Computed values

* TaV$_2$Mo$_8$ in C2/m: DFT-r2SCAN volume 15 Å³ per atom
* Y$_2$In$_2$AlSn$_3$ in Pmmm: DFT-r2SCAN volume 24 Å³ per atom
* K$_2$Y(CO$_3$)(PO$_4$) in P2$_1$/m: DFT-r2SCAN volume 17 Å³ per atom
* Ti$_4$Ni$_3$Zn in R-3m: DFT-r2SCAN volume 14 Å³ per atom
* Tl$_3$Mg$_2$MnCl$_9$ in P-3m1: r²SCAN+U+rVV10 volume 24 Å³ per atom
* Ba2EuPoO6 in C2/m: DFT-r2SCAN volume 17 Å³ per atom
* Nd$_7$S$_6$Cl$_9$ in P2/c: r²SCAN+rVV10 volume 25 Å³ per atom [measured: volume 25.11 Å³/atom (diffraction)]
* PrGa2Al2 in I4/mmm: DFT-r2SCAN volume 20 Å³ per atom
* SrTbCuTe3 in Cmcm: r²SCAN+rVV10 volume 29 Å³ per atom
* Y$_3$Fe$_2$Sn$_4$ in P-1: DFT-r2SCAN volume 24 Å³ per atom
* LaY$_9$Si$_8$ in P2$_1$: DFT-r2SCAN volume 24 Å³ per atom
* KIF in I4/mmm: r²SCAN+rVV10 volume 27 Å³ per atom